Computed values

La2MnVO6 (R-3) by PET-OMat-S (machine-learned potential) => VRH shear modulus G 19.76 GPa, E_VRH 56.63 GPa, elastic stiffness constant C11 229.2 GPa, elastic stiffness constant C12 127.0 GPa, elastic stiffness constant C13 85.59 GPa, elastic stiffness constant C33 214.0 GPa
Ge2SSe (P4/mmm) by PET-OMat-S (machine-learned potential) => VRH shear modulus G 34.34 GPa, E_VRH 88.32 GPa, elastic stiffness constant C11 111.2 GPa, elastic stiffness constant C12 70.35 GPa, elastic stiffness constant C13 23.74 GPa, elastic stiffness constant C33 160.5 GPa
trigonal tellurium (P3121) by PET-OMat-S+D3(BJ) (machine-learned potential) => VRH shear modulus G 12.48 GPa, E_VRH 33.33 GPa, elastic stiffness constant C11 44.73 GPa, elastic stiffness constant C12 20.60 GPa, elastic stiffness constant C13 37.96 GPa, elastic stiffness constant C33 54.36 GPa [measured: shear modulus 16.7 GPa (polycrystal, 298 K), Young's modulus 41 GPa, C11 34.4 GPa (single crystal), C12 9 GPa (single crystal, 293 K, ultrasonic), C13 24.9 GPa (single crystal), C33 70.8 GPa (trigonal, single crystal, 298 K)]
ZrNbO4 (R-3m) by MACE-MPA-0 (machine-learned potential) => VRH shear modulus G 83.30 GPa, E_VRH 225.8 GPa, elastic stiffness constant C11 367.4 GPa, elastic stiffness constant C12 175.0 GPa, elastic stiffness constant C13 232.4 GPa, elastic stiffness constant C33 322.5 GPa
Ba2TiNbO6 (P4/mmm) by MACE-MPA-0 (machine-learned potential) => VRH shear modulus G 87.56 GPa, E_VRH 221.7 GPa, elastic stiffness constant C11 285.6 GPa, elastic stiffness constant C12 96.83 GPa, elastic stiffness constant C13 98.70 GPa, elastic stiffness constant C33 263.2 GPa
InBi (F-43m) by MACE-MPA-0 (machine-learned potential) => VRH shear modulus G 12.50 GPa, E_VRH 33.31 GPa, E − E(P4/nmm) 35.95 meV atom⁻¹, ν_VRH 0.333, longitudinal acoustic velocity (polycrystalline average) 2.697 km s⁻¹, S-wave velocity of the polycrystalline material 1.350 km s⁻¹
GaAl2As3 (P3m1), same cell size and shape as GaAl2P3 by DFT (PBEsol) => VRH shear modulus G 40.01 GPa, E_VRH 107.5 GPa, elastic stiffness constant C11 178.2 GPa, elastic stiffness constant C12 87.84 GPa, elastic stiffness constant C13 77.98 GPa
ceria (P42/mnm) by DFT (PBE) => VRH shear modulus G 45.44 GPa, E_VRH 122.2 GPa, E − E_fluorite 119.1 meV atom⁻¹ [measured: CeO2 (cubic fluorite, Fm-3m): shear modulus 82.7 GPa (ceramic, ultrasonic shear sound speed and XRD density); CeO2 (fluorite, Fm-3m): Young's modulus 249 GPa (polycrystal, 298 K)]
Hf3ZrTi4Si8 (Pm) by PET-OMat-S (machine-learned potential) => VRH shear modulus G 90.12 GPa, E_VRH 224.2 GPa
ZrMoSe4 (P-6m2) by GFN1-xTB (tight binding) (remark: doubtful: it relaxed to a cell whose proportions differ from the given one's by over 8%) => VRH shear modulus G 15.82 GPa, E_VRH 42.51 GPa, elastic stiffness constant C11 111.4 GPa, elastic stiffness constant C12 43.36 GPa, elastic stiffness constant C13 13.52 GPa
ZrTiSi2 (Pmmm) by PET-OMat-S (machine-learned potential) => VRH shear modulus G 34.19 GPa, E_VRH 93.30 GPa, ν_VRH 0.364, longitudinal acoustic velocity (polycrystalline average) 5.709 km s⁻¹, S-wave velocity of the polycrystalline material 2.637 km s⁻¹, elastic-constant Debye temperature TD 347.5 K
MgS2 (C2/m) by r2SCAN meta-GGA => VRH shear modulus G 21.04 GPa, E_VRH 56.91 GPa, ν_VRH 0.352, longitudinal acoustic velocity (polycrystalline average) 6.199 km s⁻¹, S-wave velocity of the polycrystalline material 2.961 km s⁻¹, elastic-constant Debye temperature TD 362.9 K
Ta6PbSn (Pm-3) by PET-OMAD-S (machine-learned potential) => VRH shear modulus G 52.68 GPa, E_VRH 143.8 GPa, elastic stiffness constant C11 312.6 GPa, elastic stiffness constant C12 108.6 GPa, elastic stiffness constant C44 32.73 GPa
HfMoN2 (P-6m2) by PET-OMat-S (machine-learned potential) => VRH shear modulus G 124.9 GPa, E_VRH 327.2 GPa, elastic stiffness constant C11 439.5 GPa, elastic stiffness constant C12 185.3 GPa, elastic stiffness constant C13 208.2 GPa, elastic stiffness constant C33 505.2 GPa
bcc Fe (Im-3m) by SevenNet-0 (machine-learned potential) => VRH shear modulus G 55.55 GPa, E_VRH 139.6 GPa, elastic stiffness constant C11 120.8 GPa, elastic stiffness constant C12 83.14 GPa, elastic stiffness constant C44 110.1 GPa [measured: shear modulus 82 GPa (α, 293 K), Young's modulus 197 GPa (refined iron), C11 237 GPa (α, bcc, single crystal, 298 K), C12 134.7 GPa (bcc, single crystal, 298 K), C44 116 GPa (α, 298 K)]
TiWRu3Ni3 (Pmm2) by PET-OMat-S (machine-learned potential) => VRH shear modulus G 116.1 GPa, E_VRH 299.8 GPa, ν_VRH 0.291, longitudinal acoustic velocity (polycrystalline average) 5.912 km s⁻¹, S-wave velocity of the polycrystalline material 3.211 km s⁻¹, elastic-constant Debye temperature TD 452.4 K
SrZrO2Te (P4/mmm) by DFT (PBEsol) => VRH shear modulus G 48.61 GPa, E_VRH 124.2 GPa, elastic stiffness constant C11 240.5 GPa, elastic stiffness constant C12 103.2 GPa, elastic stiffness constant C13 19.03 GPa
Sr2ScNbO6 (P4/mmm) by MACE-MPA-0 (machine-learned potential) => VRH shear modulus G 84.19 GPa, E_VRH 212.1 GPa, elastic stiffness constant C11 305.9 GPa, elastic stiffness constant C12 74.44 GPa, elastic stiffness constant C13 74.52 GPa, elastic stiffness constant C33 268.2 GPa
Hf2N2O (I4/mmm) by PET-OMat-S+D3(BJ) (machine-learned potential) => VRH shear modulus G 37.47 GPa, E_VRH 104.5 GPa
wurtzite indium phosphide by SCAN => VRH shear modulus G 35.08 GPa, E_VRH 90.06 GPa, elastic stiffness constant C11 119.7 GPa, elastic stiffness constant C12 49.43 GPa, elastic stiffness constant C13 36.41 GPa [measured: InP (F-43m): shear modulus 34 GPa, Young's modulus 89 GPa]
Pt3CoSi4 (Pm) by PET-OMat-S (machine-learned potential) => VRH shear modulus G 75.44 GPa, E_VRH 198.7 GPa
Sc4GaN5 (R-3m) by DFT (PBEsol) => VRH shear modulus G 133.8 GPa, E_VRH 332.4 GPa, elastic stiffness constant C11 424.9 GPa, elastic stiffness constant C12 124.8 GPa, elastic stiffness constant C13 100.8 GPa
In3ScO6 (R-3), R-3 order with 50% unlike pairs by MACE-MPA-0 (machine-learned potential) => VRH shear modulus G 64.94 GPa, E_VRH 171.3 GPa, maximum zone-centre vibrational frequency of the computational cell 609.5 cm⁻¹, energy per atom referenced to the R3 atomic arrangement 2.130 meV atom⁻¹, ν_VRH 0.319, longitudinal acoustic velocity (polycrystalline average) 6.264 km s⁻¹
Hf3Ti3NiAl2 (Amm2) by MACE-MPA-0 (machine-learned potential) => VRH shear modulus G 54.77 GPa, E_VRH 143.2 GPa
palladium (Fm-3m) by GFN1-xTB (tight binding) => VRH shear modulus G 8.46 GPa, E_VRH 24.92 GPa, elastic stiffness constant C11 151.0 GPa, elastic stiffness constant C12 148.5 GPa, elastic stiffness constant C44 22.53 GPa, ν_VRH 0.472 [measured: shear modulus 44 GPa (fcc), Young's modulus 124 GPa (298 K), C11 227 GPa (fcc, 300 K), C12 171 GPa (fcc, single crystal), C44 71 GPa (single crystal), Poisson's ratio 0.39 (296 K, annealed)]
TaC (P63/mmc) by PET-OMat-S (machine-learned potential) => VRH shear modulus G 69.40 GPa, E_VRH 190.0 GPa [measured: TaC (B1, Fm-3m): shear modulus 220 GPa (300 K); TaC (Fm-3m): Young's modulus 487 GPa (nanoindentation)]
zincblende SnGe by optB88-vdW => VRH shear modulus G 27.16 GPa, E_VRH 67.94 GPa, elastic stiffness constant C11 70.94 GPa, elastic stiffness constant C12 32.67 GPa, elastic stiffness constant C44 34.35 GPa
Pb4CdSe5 (I4/mmm) by PET-OMat-S (machine-learned potential) => VRH shear modulus G 21.81 GPa, E_VRH 55.69 GPa, elastic stiffness constant C11 69.93 GPa, elastic stiffness constant C12 40.60 GPa, elastic stiffness constant C13 13.14 GPa, elastic stiffness constant C33 100.9 GPa
WHfSi2 (Pmc21) by SevenNet-0 (machine-learned potential) => VRH shear modulus G 49.49 GPa, E_VRH 136.6 GPa, ν_VRH 0.380, longitudinal acoustic velocity (polycrystalline average) 4.810 km s⁻¹, S-wave velocity of the polycrystalline material 2.114 km s⁻¹, elastic-constant Debye temperature TD 283.8 K
cubic cesium calcium chloride by DFT (PBE) => VRH shear modulus G 13.46 GPa, E_VRH 34.06 GPa, elastic stiffness constant C11 51.27 GPa, elastic stiffness constant C12 10.62 GPa, elastic stiffness constant C44 10.16 GPa
Li2MgSb (P4/mmm), same cell size and shape as Li2MgBi by PET-OMAD-S (machine-learned potential) => VRH shear modulus G 27.20 GPa, E_VRH 62.21 GPa, elastic stiffness constant C11 81.94 GPa, elastic stiffness constant C12 7.03 GPa, elastic stiffness constant C13 5.45 GPa, elastic stiffness constant C33 64.00 GPa
PtAg3 (Pnnm) by PET-OMat-S (machine-learned potential) => VRH shear modulus G 35.77 GPa, E_VRH 97.53 GPa